Computed values

monoclinic Zn4Te3S [Cm], P1 ordering, 46% unlike pairs | LAK (remark: doubtful: it includes the strain energy of another functional's geometry) | E_form -0.65 eV atom⁻¹
LiFe6Ge3Si [R3m] | DFT-PBE | E_form -0.19 eV atom⁻¹
tetragonal InCo4Tm7Ge12 [P4/m] | DFT-PBE | E_form -0.66 eV atom⁻¹
tetragonal VNb4Si [P4/mcc] | DFT-PBE | E_form -0.14 eV atom⁻¹
tetragonal NiCoK2F6 [P4/mmm] | DFT-PBEsol (remark: doubtful: the run may have ended in a false, metastable or unconverged electronic or spin state) | E_form -2.12 eV atom⁻¹
rhombohedral In3AlO6 [R3] | MACE-MPA-0 (machine-learned potential) | E_form -2.04 eV atom⁻¹
orthorhombic Ru2Sr2N3F3 [Fmm2] | AM05 (remark: doubtful: it includes the strain energy of another functional's geometry) | E_form -1.24 eV atom⁻¹
CoAgAl2 [P4/mmm] | DFT-PBE | E_form -0.32 eV atom⁻¹
rhombohedral Sb4GaN5 [R3m] | revPBE+D3(BJ) (remark: doubtful: it includes the strain energy of another functional's geometry) | E_form 0.61 eV atom⁻¹
CsCl-type FeRh | DFT-PBEsol | E_form 0.03 eV atom⁻¹
Ge2BiGa3S8 [C222] | PET-OMat-S (machine-learned potential) | E_form -0.26 eV atom⁻¹
AlAsS4 [Cmmm] | DFT-PBE | E_form -0.20 eV atom⁻¹
orthorhombic SnCu3Ni3Li [Amm2] | SevenNet-0 (machine-learned potential) | E_form -0.06 eV atom⁻¹
orthorhombic Zr2LaKO6 [Pmm2] | MACE-MPA-0 (machine-learned potential) | E_form -3.31 eV atom⁻¹
rhombohedral Sn2Cu3Rh3 [R-3m] | SevenNet-l3i5 (machine-learned potential) | E_form -0.16 eV atom⁻¹
orthorhombic Fe5Mn3 [Cmm2] | MACE-MPA-0 (machine-learned potential) | E_form 0.03 eV atom⁻¹
rhombohedral InGaO3 [R3c] | SevenNet-l3i5 (machine-learned potential) | E_form -1.67 eV atom⁻¹
monoclinic VTiW2O8 [Cm] | DFT-PBEsol (remark: doubtful: it relaxed to a cell whose proportions differ from the given one's by over 8%) | E_form -2.33 eV atom⁻¹
monoclinic ZrGe3O8 [Pm] | DFT-PBE | E_form -1.98 eV atom⁻¹
orthorhombic AlBP2 [Pmma] | SCAN (remark: doubtful: it includes the strain energy of another functional's geometry) | E_form 0.07 eV atom⁻¹
Sc2Ni2N3Cl3 [P-6m2] | DFT-r2SCAN (remark: doubtful: it includes the strain energy of another functional's geometry) | E_form -0.81 eV atom⁻¹
TlInV2O8 [P-1] | PBE+U | E_form -2.00 eV atom⁻¹
BiPb2NbO6 [P4/mmm] | DFT-PBEsol | E_form -1.48 eV atom⁻¹
Si7C6Ge [Cm] | r²SCAN+D3(BJ) (remark: doubtful: it includes the strain energy of another functional's geometry) | E_form 0.46 eV atom⁻¹
tetragonal InCuSe2 [I4_1/amd] | DFT (LDA) (remark: doubtful: it includes the strain energy of another functional's geometry) | E_form -0.23 eV atom⁻¹ [expt.: InCuSe2 (I-42d): formation enthalpy = -200 kJ/mol]
trigonal Al2B4N3As3 [P3m1] | DFT-r2SCAN (remark: doubtful: it includes the strain energy of another functional's geometry) | E_form 0.20 eV atom⁻¹
HgZn2O3 [P3m1] | DFT-PBE | E_form -0.97 eV atom⁻¹
trigonal Pd2Mg2LiNaH6 [P-3m1] | DFT-PBE | E_form -0.17 eV atom⁻¹
monoclinic WTa2CN2 [Pm] | DFT-PBE | E_form -0.64 eV atom⁻¹
norsethite MgBaC2O6 [R-3c] | MACE-MPA-0 (machine-learned potential) | E_form -2.33 eV atom⁻¹ [expt.: formation enthalpy = -2351 kJ/mol (298.15 K, temperature dependence of the solubility product)]
rhombohedral ZnNiPBr [R3m] | rev-vdW-DF2 | E_form -0.23 eV atom⁻¹
Y2GaPb2As [Amm2] | DFT (LDA) (remark: doubtful: it includes the strain energy of another functional's geometry) | E_form -0.55 eV atom⁻¹